Simulation summary

Calculations on Sr2FeCrO5 (space group Ima2, #46) with r2SCAN+U yield a largest atomic moment of 3.68 μB, a magnetisation of 0.00 T and a lead of parallel spins over the best other order of -130 meV per magnetic atom. With r²SCAN, we obtain for SrLa3FeN4 (space group P4/nmm, #129) (remark: the magnetic order is undecided) a largest atomic moment of 2.54 μB, a magnetisation of 0.00 T, a size of the spin polarisation at Fermi level of 0.0 % and a lead of parallel spins over the best other order of -3 meV per magnetic atom. Calculations on PdSiBr7 (space group P-1) with r2SCAN+rVV10 (remark: the magnetic order is undecided) yield a largest atomic moment of 0.49 μB, a magnetisation of 0.00 T and a lead of parallel spins over the best other order of -1 meV per magnetic atom. With r²SCAN, we obtain for BaMnGe (space group Amm2) (remark: the magnetic order is undecided) a largest atomic moment of 4.15 μB, a magnetisation of 0.23 T, a size of the spin polarisation at Fermi level of 1 % and a lead of parallel spins over the best other order of -97 meV per magnetic atom. Experiment gives BaMnGe (P4/nmm) an ordered moment of 3.7 μB (powder, for Mn, neutron diffraction). With r²SCAN, we obtain for Ba4Co2Fe2O11 (space group R-3m, #166) a largest atomic moment of 3.67 μB, a magnetisation of 0.00 T and a lead of parallel spins over the best other order of -349 meV per magnetic atom. With r²SCAN, we obtain for LiHfTiO4 (space group Imma, #74) a largest atomic moment of 0.59 μB, a magnetisation of 0.00 T and a lead of parallel spins over the best other order of -26 meV per magnetic atom. Calculations on Ca3ZnN4 (space group P4/mmm, #123) with r²SCAN yield a largest atomic moment of 0.26 μB, a magnetisation of 0.00 T, a size of the spin polarisation at Fermi level of 0.0 % and a lead of parallel spins over the best other order of -44 meV per magnetic atom. With r²SCAN, we obtain for CeNiBN (space group P4/nmm, #129) (remark: the magnetic order is undecided) a largest atomic moment of 0.43 μB, a magnetisation of 0.00 T, a size of the spin polarisation at Fermi level of 0.0 % and a lead of parallel spins over the best other order of -1 meV per magnetic atom.